Task: estimate the PBEsol result for K2LiSb in F-43m (remark: doubtful; without LO-TO splitting).
Answer: highest optical phonon frequency at Γ 205 cm-1

Q: What does r²SCAN give for Ti2Nb5 in R-3m?
A: The density of states within about 0.2 eV of the Fermi energy is 1.405 states/eV per atom.

Task: estimate the EV93 result for HgI3 in C2.
Answer: mean high-frequency relative permittivity 5.464 and directionally averaged long-wavelength refractive index 2.338

Q: What does HISS give for NaLiCl2 in Amm2?
A: The average volume per atom is 24 A^3/atom.

Q: What does MACE-MPA-0 (machine-learned potential) give for CuAl5 in Pmmm?
A: The formation enthalpy is 0.0 eV per atom.

Task: estimate the SOGGA result for Ti3Zn2Si in P4/mmm.
Answer: formation enthalpy -0.4 eV per atom

Experimentally, YTaO4 (M' monoclinic, P2/c) has a formation enthalpy of -2067 kJ/mol (powder, 298 K, oxide melt solution calorimetry with literature oxide enthalpies).
Q: What does MACE-MPA-0 (machine-learned potential) give for YTaO4 in I-4m2?
A: The formation enthalpy is -3.4 eV per atom.

Task: estimate the optB88-vdW result for In4NAs3 in R3m.
Answer: density of states within about 0.2 eV of the Fermi energy 0.113 states/eV per atom